{"compound": "Bi3Sr4", "space_group": "I-43d", "system": "uniaxial strain ε = +2.4% along [111]", "method": "LAK", "cell volume per atom [Å3/atom]": 39.6, "lab value": "unstrained Bi3Sr4 (I-43d): volume 36.81 Å³/atom (diffraction)"}
{"compound": "V4TiSi3", "space_group": "I4/mcm", "system": "biaxial ε∥ = +1.5%, (001) plane", "method": "SevenNet-0 (machine-learned potential)", "cell volume per atom [Å3/atom]": 13.6}
{"compound": "AlCuBe4", "space_group": "F-43m", "method": "CHGNet 0.3.0 (machine-learned potential)", "cell volume per atom [Å3/atom]": 9.7}
{"compound": "ordered CdS0.625Se0.375", "space_group": "P3m1", "method": "DFT (PBEsol)", "cell volume per atom [Å3/atom]": 25.9}
{"compound": "V3NbO8", "space_group": "Cmmm", "method": "SevenNet-l3i5 (machine-learned potential)", "cell volume per atom [Å3/atom]": 11.0}
{"compound": "alpha-PbO2-type SnO2", "space_group": "Pbcn", "method": "DFT (PBEsol)", "cell volume per atom [Å3/atom]": 12.0, "lab value": "SnO2 (P42/mnm): volume 11.92 Å³/atom (diffraction)"}
{"compound": "KF", "space_group": "Fm-3m", "method": "DFT-LDA", "cell volume per atom [Å3/atom]": 17.1, "lab value": "volume 19.11 Å³/atom (diffraction)"}
{"compound": "PSb", "space_group": "R3m", "method": "PET-OMAD-S (machine-learned potential)", "cell volume per atom [Å3/atom]": 22.2}
{"compound": "FeB-type HfSi", "system": "uniaxial strain ε = -0.5% along [100]", "method": "SevenNet-0 (machine-learned potential)", "cell volume per atom [Å3/atom]": 17.2, "lab value": "unstrained HfSi (Pnma): volume 16.97 Å³/atom (diffraction)"}
{"compound": "Co3Ni2Si10", "space_group": "C2/m", "system": "-3% uniaxial strain along [010]", "method": "DFT (PBE)", "cell volume per atom [Å3/atom]": 12.8}
{"compound": "NaGeNO", "space_group": "Pca21", "method": "DFT (PBE)", "cell volume per atom [Å3/atom]": 13.7}
{"compound": "Sn2CdMgO6", "space_group": "R3", "system": "biaxial ε∥ = +1%, (0001) plane", "method": "DFT (PBEsol)", "cell volume per atom [Å3/atom]": 12.3}